Simulation summary

formula; symmetry; lab value; method; remark; ratio of bulk to shear moduli (K/G); longitudinal speed of sound [km s⁻¹]; transverse acoustic velocity [km s⁻¹]; Debye sound velocity vD [km s⁻¹]; ΘD [K]; minimum lattice contribution to the thermal conductivity [W/mK]
Mg30NiFeO32; P4/mmm; -; r2SCAN+U; -; 1.29; 9.53; 5.88; 6.49; 918; 2.7
MnZr3Se6; R-3; -; r2SCAN; metallic, and in good metals electrons carry most of the heat; 1.47; 4.18; 2.50; 2.76; 288; 0.62
Rh2Cd5; Pbam; -; r2SCAN; metallic, and in good metals electrons carry most of the heat; 2.98; 3.96; 1.91; 2.14; 240; 0.61
pyrite-type CoPS; -; -; r2SCAN; -; 1.14; 8.19; 5.21; 5.73; 723; 1.9
CoFeO(PO4); Pnma; -; r2SCAN+U; -; 2.76; 7.26; 3.59; 4.03; 540; 1.6
ordered KSbSe1.5S0.5; P1; -; r2SCAN+rVV10; -; 2.36; 2.77; 1.44; 1.61; 152; 0.32
Ba2MnScTe5; Cmc21; -; r2SCAN+rVV10; metallic, and in good metals electrons carry most of the heat; 2.32; 3.05; 1.60; 1.79; 164; 0.33
NaCdIn2(PO4)3; C2/c; -; r2SCAN; -; 2.13; 5.82; 3.13; 3.49; 445; 1.2
KTh2Se6; Immm; -; r2SCAN+rVV10; metallic, and in good metals electrons carry most of the heat; 1.79; 3.49; 1.98; 2.20; 214; 0.44
Ti2NiIr2AgAl2; P-4m2; -; r2SCAN; metallic, and in good metals electrons carry most of the heat; 2.95; 5.30; 2.56; 2.88; 353; 0.98
ScCr6Si6; P6/mmm; -; r2SCAN; metallic, and in good metals electrons carry most of the heat; 1.50; 8.59; 5.10; 5.65; 719; 1.9
Sb3Te2S; P-3m1; -; r2SCAN+rVV10; metallic, and in good metals electrons carry most of the heat; 1.59; 3.10; 1.81; 2.01; 192; 0.39
SrAlSbO5; C2/c; -; r2SCAN; -; 3.36; 5.94; 2.74; 3.09; 390; 1.1
TaFeRuZn; F-43m; -; r2SCAN; metallic, and in good metals electrons carry most of the heat; 2.41; 5.02; 2.59; 2.90; 358; 0.98
MnSb4O12; P1; -; r2SCAN+U; -; 1.51; 6.24; 3.70; 4.10; 536; 1.5
CaMnSiO4; Pnma; -; r2SCAN+U; -; 2.19; 7.14; 3.80; 4.24; 540; 1.5
Y3MgAu4; R-3m; -; r2SCAN; metallic, and in good metals electrons carry most of the heat; 4.06; 3.37; 1.45; 1.64; 174; 0.45
Ba2PbF8; Cm; -; r2SCAN; -; 2.06; 3.57; 1.94; 2.16; 258; 0.66
Sc3Se3S; I4132; -; r2SCAN; metallic, and in good metals electrons carry most of the heat; 1.44; 5.30; 3.18; 3.52; 374; 0.83
G-phase Hf6Co7Al16; -; -; r2SCAN; metallic, and in good metals electrons carry most of the heat; 1.46; 6.06; 3.63; 4.01; 489; 1.2
K2CuNbSe4; Fddd; -; r2SCAN+rVV10; -; 2.27; 3.02; 1.59; 1.78; 174; 0.37
NZP-type CsZr2(PO4)3; -; -; r2SCAN; -; 2.14; 7.06; 3.79; 4.23; 511; 1.3
Ni3Pt2; R-3m; -; r2SCAN; metallic, and in good metals electrons carry most of the heat; 2.13; 4.98; 2.68; 2.99; 380; 1.0
Bi2ZnFeO6; R3; -; r2SCAN+U; -; 2.52; 4.66; 2.37; 2.66; 339; 0.96
Sn2IF3; C2221; -; r2SCAN; -; 1.50; 2.24; 1.33; 1.48; 154; 0.33
Ag5VS4F2; Amm2; -; r2SCAN; -; 8.82; 3.50; 1.10; 1.25; 139; 0.44
CaAgAs; P-62m; Debye temperature = 278 K (single crystal, calorimetric, low-temperature Cp/T fit with T^3 and T^5 terms); r2SCAN; -; 1.64; 4.57; 2.65; 2.94; 316; 0.71
Ni2RhPt3; P4/mmm; -; r2SCAN; metallic, and in good metals electrons carry most of the heat; 2.21; 4.88; 2.59; 2.90; 361; 0.98
Nb6O; C2/m; -; r2SCAN; metallic, and in good metals electrons carry most of the heat; 3.06; 5.86; 2.80; 3.15; 368; 0.99
KBaMnO4; Pnma; -; r2SCAN+U; -; 2.30; 4.49; 2.35; 2.63; 307; 0.79
Zn2MnSbO6; P1; -; r2SCAN+U; -; 2.30; 6.69; 3.51; 3.92; 530; 1.6
TaCoB4; P6/mmm; -; r2SCAN; metallic, and in good metals electrons carry most of the heat; 1.80; 7.32; 4.14; 4.60; 682; 2.2